First-principles data

formula & symmetry & system & method & remark & mean atomic volume [Å³/atom] & measured \\
\hline
rhombohedral AuBa2N & R3m & - & MACE-MPA-0 (machine-learned potential) & - & 29.1 & - \\
BaCu$_{4}$As$_{2}$ & R-3m, rhombohedral & +1.6% biaxial strain in the (0001) plane & PET-OMat-S (machine-learned potential) & - & 18.6 & unstrained BaCu4As2 (R-3m): volume = 18.09 Å³/atom (diffraction) \\
ZnSnSSe & P6$_{3}$mc, hexagonal & - & r2SCAN+rVV10 & - & 26.1 & - \\
PtMn & P4/mmm, tetragonal & - & PET-OMat-S (machine-learned potential) & doubtful: it relaxed to a cell whose proportions differ from the given one's by over 8% & 15.0 & volume = 13.79 Å³/atom (diffraction) \\
La$_{6}$Sb$_{3}$PSe$_{2}$ & C2/m, monoclinic & - & PBEsol & - & 30.3 & - \\
tetragonal zircon BiVO4 & I41/amd & - & MACE-MPA-0 (machine-learned potential) & - & 14.8 & volume = 14.63 Å³/atom (diffraction) \\
AuInF$_{5}$ & P4/n, tetragonal & - & HSE06+D3(BJ) & - & 15.9 & - \\
CoPt$_{6}$In & P4/mmm, tetragonal & -1% biaxial strain in the (001) plane & PBEsol & not the ground state & 14.9 & - \\
LiCa5Ag5Sn & Imm2 & - & HSE06 & - & 25.0 & - \\
TaW$_{3}$Ni$_{2}$ & Cmmm, orthorhombic & - & PBEsol & - & 14.2 & - \\
NiIr$_{2}$Si$_{2}$ & P-3m1, trigonal & - & LDA & - & 13.2 & - \\
Bi$_{2}$Se$_{2}$Te & Pm, monoclinic & - & GFN1-xTB (tight binding) & - & 27.4 & Bi2Se2Te (R-3m): volume = 29.43 Å³/atom (diffraction) \\
AgCu2Al4 & R-3m & at 6 GPa & r²SCAN & - & 14.1 & - \\
C2N2S2Se & Pnma & at 1 GPa & PET-MAD-S 1.6+D3(BJ) (machine-learned potential) & - & 17.9 & C2N2S2Se (Pnma) at ambient pressure: volume = 20.37 Å³/atom (diffraction) \\
Sr$_{2}$Cu$_{2}$O$_{5}$ & Pbam, orthorhombic & -1% uniaxial strain along [001] & HSE06 & - & 12.3 & - \\
CaMoF$_{6}$ & Fm-3m, cubic & - & PBEsol & - & 18.4 & - \\
Fe$_{5}$PtPd$_{4}$ & Cmmm, orthorhombic & - & EAM (force field) & - & 13.2 & - \\
SiO$_{2}$ & Ama2, orthorhombic & at 12 GPa & Vashishta (force field) & - & 11.1 & SiO2 (P3221) at ambient pressure: volume = 12.54 Å³/atom (diffraction) \\
C$_{5}$FeO$_{5}$ & C2/c, monoclinic & - & HSE06+D3 & - & 15.9 & volume = 16.01 Å³/atom (diffraction) \\
Sc$_{2}$Ti$_{2}$O$_{7}$ & Fd-3m, cubic & - & PET-MAD-S 1.6 (machine-learned potential) & - & 10.7 & - \\
Zr2W2N3 & C2/m & -0.8% uniaxial strain along [100] & HSE06 & - & 12.2 & - \\
In$_{5}$P$_{2}$As$_{2}$Sb & R3m, rhombohedral & - & GFN1-xTB (tight binding) & - & 28.5 & - \\
PbZn$_{5}$S$_{4}$Te$_{2}$ & R3, rhombohedral & - & PBEsol+D3(BJ) & - & 23.2 & - \\
4H-Si & - & - & optB88-vdW & - & 20.4 & Si (Fd-3m): volume = 20.02 Å³/atom (diffraction) \\